TiFeO3 (space group R3c); PBEsol; lowest optical phonon at the zone centre (negative if imaginary): 135.2 cm⁻¹
AgGaSeTe (space group I212121); r2SCAN; bulk modulus: 50 GPa
CaYCu4 (space group F-43m); MACE-MPA-0 (machine-learned potential); lowest optical phonon at the zone centre (negative if imaginary): 88.85 cm⁻¹
TiVNb2O8 (space group Immm); HSE06; net moment: 0.2 μB/atom
MgNi2As2 (space group Fmmm); PBEsol; density of states within about 0.4 eV of the Fermi level: 0.464 states/eV per atom; highest zone-centre vibration of the computed cell: 289.8 cm⁻¹
silicon(IV) oxide (space group P6322), uniaxially strained by +0.8% along [0001]; AM05; energy relative to the unstrained cell: 0.653 meV/atom; uniaxial stress, positive in tension: 1.722 GPa
Au3Cu5 (space group Cmmm), +1.2% (001) biaxial strain; r2SCAN (remark: without LO-TO splitting); top optical phonon: 201 cm-1
MgZnS2 (space group I-42d), ε = +3% along [110], all other strain components zero; r2SCAN (remark: without LO-TO splitting); top optical phonon: 338 cm-1
Ti3Ru2PtFe3Al3 (space group Imm2); PET-OMat-S (machine-learned potential); bulk modulus: 190 GPa
CaLaSbTe (space group R3m); LDA; lowest optical phonon at the zone centre (negative if imaginary): 95.35 cm⁻¹
open-framework elemental silicon (Si24); HSE06; volume: 22 Å³/atom; vs expt.: Si (Fd-3m): volume 20.02 Å³/atom (298 K, diffraction)
Pd9AlSn2 (space group P-3m1); TM; energy of formation: -0.6 eV/atom
B3NP2 (space group Imm2); evGW@r2SCAN; calculated band gap: 1.7 eV
LaAgMoWO8 (space group I-4); HSE06; density: 6.367 g/cm³; mean distance to the nearest neighbour: 1.898 Å; lattice constant a: 5.407 Å; lattice constant c: 11.68 Å; mean distance from Mo to its 4 nearest neighbours: 1.763 Å; mean distance from W to its 4 nearest neighbours: 1.778 Å
Be2Zr (space group P6/mmm); HISS; calculated band gap: 0.0 eV
RbSr2Ca3 (space group P4/mmm); PBEsol (remark: without LO-TO splitting); top optical phonon: 136 cm-1